| compound | symmetry | system | functional | remark | result | experimental value |
|---|---|---|---|---|---|---|
| CsS3Cl | No. 160 | - | HSE06@PBE | - | calculated electronic band gap 2.98 eV | - |
| Y2RePt3Si4 | No. 115 | - | SevenNet-0 (machine-learned potential) | without LO-TO splitting | maximum zone-center phonon frequency (no LO-TO splitting) 373 1/cm | - |
| MnGa2Al6 | No. 174 | - | HISS | - | calculated electronic band gap 0.00 eV | - |
| CaVCrB6 | Imm2 | -1.6% biaxial strain in the (001) plane | PBEsol | - | DOS within ~0.2 eV of E_F 0.359 states/eV per atom; energy relative to the unstrained structure 6.663 meV per atom; average of the two in-plane principal stresses (tension taken as positive) -7.370 GPa | - |
| Ca2BiI | Imma | - | MACE-MPA-0 (machine-learned potential) | - | transverse elastic wave velocity in the polycrystal 1.766 km s⁻¹; θ_D from the mean sound velocity 178.1 K | - |
| Y3Sc3Ta2O14 | No. 5 | - | PBEsol | - | electron band mass 1.30 m_e | - |
| Sc2In2P3F3 | C2 | - | sX-LDA | - | calculated electronic band gap 0.86 eV | - |
| ScHfAs | No. 129 | constrained to the ScHfSb lattice | PET-OMAD-S (machine-learned potential) | - | incompressibility 57 GPa | - |
| BaSrCaRuO6 | No. 216 | - | PBEsol+SOC | not the ground state | DOS within ~0.2 eV of E_F 0.486 states/eV per atom; maximum atom-resolved spin moment 1.157 μB; maximum on-site orbital magnetic moment (absolute value) 0.064 μB | - |
| Sb2Sc2Se3Te3 | R3m | - | r2SCANh | - | calculated E_g (direct) 1.067 eV | - |
| Rb2NbBr2I4 | C2/m | +1% uniaxial strain along [100] | r2SCAN | - | lattice constant a 10.53 angstrom; lattice constant b 11.75 angstrom; length of lattice vector c 7.780 angstrom; crystal density 4.358 g/cc; mean NN distance 2.916 angstrom; min. Nb–1NN distance 2.548 angstrom | - |
| NiAl | No. 166 | - | r2SCAN | - | cell volume per atom 12.2 Å³ per atom | NiAl (Pm-3m): volume 11.96 Å³/atom (diffraction) |
| CoPtNi2 | No. 119 | - | PET-OMat-S (machine-learned potential) | - | polycrystalline shear modulus in the Voigt-Reuss-Hill approximation 92.97 GPa; isotropic Young's modulus in the Voigt–Reuss–Hill (VRH) scheme 238.2 GPa; elastic stiffness constant C11 256.3 GPa; elastic stiffness constant C12 142.9 GPa; elastic stiffness constant C13 140.3 GPa; elastic stiffness constant C33 270.8 GPa | - |
| Y3Pd2Zn4 | No. 12 | - | PET-OMAD-S (machine-learned potential) | - | incompressibility 79 GPa | - |
| MgIrRhAl | No. 216 | biaxially strained by +1% in the (001) plane | PBEsol | - | cell volume per atom 13.9 Å³ per atom | - |
| Pb4Ge3Sn | Cmm2 | +2% biaxial strain in the (100) plane | r2SCAN | - | distance from Sn to its farthest first-shell neighbor 2.933 angstrom; strain along the (100) plane normal -2.244 % | - |
| B7NP6 | No. 119 | - | GFN1-xTB (tight binding) | - | electron band mass 0.45 m_e | - |
| Ti2CuAl3 | P63/mmc | +2.4% shear strain between [11-20] and [0001] | HSE06 | - | total magnetic moment per atom 0.31 Bohr magnetons per atom | - |
| SnHg3S4 | No. 215 | - | HISS | - | cell volume per atom 27.3 Å³ per atom | - |
| Zr7AlN2 | Fm-3m | - | HSE06 | without LO-TO splitting | maximum zone-center phonon frequency (no LO-TO splitting) 513 1/cm | - |
| CaCrBr6 | No. 148 | - | HSE06 | doubtful: the run may have ended in a false, metastable or unconverged electronic or spin state | DOS within ~0.2 eV of E_F 0.424 states/eV per atom; spin polarization around the Fermi energy 99.37 %; elastic stiffness constant C44 -0.35 GPa | - |
| NbNi2 | I4/mmm | - | r2SCAN+rVV10 | - | DOS within ~0.2 eV of E_F 0.484 states/eV per atom; mean magnitude of the group velocity on the Fermi surface 3.949 10⁵ m/s | - |
| CaZnAsI | No. 166 | - | r2SCAN+D4 | - | reciprocal of the direction-averaged inverse hole effective mass 0.317 m_e | - |
| ScPtAu2 | No. 123 | - | SevenNet-0 (machine-learned potential) | - | formation energy from the elements -0.78 eV atom⁻¹ | - |
| SbOI | P4/nmm | - | rev-vdW-DF2 | - | cell volume per atom 23.2 Å³ per atom | - |
| Sn3Cd3SSe5 | No. 156 | - | HSE06 | - | calculated electronic band gap 0.93 eV | - |
| Ni3ZnAl2 | No. 123 | - | vdW-DF-C09 | doubtful: it includes the strain energy of another functional's geometry | formation energy from the elements -0.53 eV atom⁻¹ | - |
| TiCo5As | No. 123 | - | PET-OMat-S (machine-learned potential) | - | polycrystalline shear modulus in the Voigt-Reuss-Hill approximation 53.36 GPa; isotropic Young's modulus in the Voigt–Reuss–Hill (VRH) scheme 144.1 GPa; elastic stiffness constant C11 211.4 GPa; elastic stiffness constant C12 121.7 GPa; elastic stiffness constant C13 150.3 GPa; elastic stiffness constant C33 179.0 GPa | - |
| ordered InSe0.75S0.25 | No. 156 | - | HSE06@PBE | - | calculated E_g (direct) 1.115 eV | - |
| Rb2Sn2AsBi | No. 156 | constrained to the Rb2Sn2SbBi lattice | TPSSh | doubtful: the step to a band edge, which was taken from another method's bands, may not hold here | calculated E_g (direct) 0.555 eV | - |
| In2SnSe | No. 38 | - | PBEsol | doubtful | DOS within ~0.4 eV of E_F 0.269 states/eV per atom | - |
| ordered Y3Sc0.5Ga0.5N4 | No. 10 | - | optB88-vdW | - | calculated electronic band gap 0.36 eV | - |